Simulation summary

Task: estimate the GFN1-xTB (tight binding) result for In₃GaN₄ [Pm] (uniaxial strain ε = -0.8% along [010]).
Answer: elastic strain energy 0.431 meV per atom and axial stress under uniaxial loading (tensile positive) -0.742 GPa

Task: estimate the LDA result for Al₃B₄N₇ [Cm] (under 6 GPa pressure).
Answer: computed direct gap Eg,dir 2.860 eV

Experiment gives unstrained PbTiO3 (P4mm) a volume of 12.67 Å³/atom (158 K, diffraction).
Q: What does WC give for tetragonal lead titanate (biaxial ε∥ = -1.5%, (100) plane)?
A: The volume per atom is 12.2 A^3/atom.

Task: estimate the RPBE+D3 result for GaBNP [P-6m2] (+1.2% biaxial strain in the (0001) plane).
Answer: computed electronic band gap 0.36 eV

Q: What does PBEsol give for TiCuAl [P3m1]?
A: The shear modulus (VRH average) is 41.66 GPa, the Young's modulus (Voigt–Reuss–Hill average) is 112.0 GPa, the C11 is 172.7 GPa, the C12 is 103.1 GPa, the C13 is 66.41 GPa and the C33 is 262.7 GPa.

Experiment gives unstrained SiC (2H, P63mc) a band gap of 3.3 eV (indirect).
Q: What does TPSS give for 2H-silicon carbide (biaxial ε∥ = +0.75%, (101̄0) plane)?
A: The computed electronic band gap is 2.32 eV.

Q: What does PBEsol give for GeSi₅ [P3̄m1]?
A: The volume per atom is 20.4 A^3/atom.

Measurements on PtSe2 (1T, P-3m1) find a band gap of 0.62 eV (film, bilayer, scanning tunneling spectroscopy).
Task: estimate the LDA result for CdI2-type platinum diselenide (uniaxial strain ε = -1% along [0001]).
Answer: computed electronic band gap 0.00 eV

Task: estimate the PBE result for Ta₃SbO₁₀ [Amm2].
Answer: computed direct gap Eg,dir 3.087 eV

In the lab, unstrained Te (P3121) shows a volume of 34.00 Å³/atom (diffraction).
Q: What does PBE+D3+SOC give for trigonal tellurium [P3₁21] (biaxial ε∥ = -1%, (0001) plane)?
A: The volume per atom is 33.5 A^3/atom.

Task: estimate the PBE result for W2MoO9 [Cmmm] (-2% uniaxial strain along [010]).
Answer: volume per atom 15.1 A^3/atom

Q: What does LDA give for distrontium iridium tetroxide (Sr₂IrO₄) [I4/mmm]?
A: The average DOS within approximately ±0.2 eV of the Fermi level is 0.485 states/eV per atom.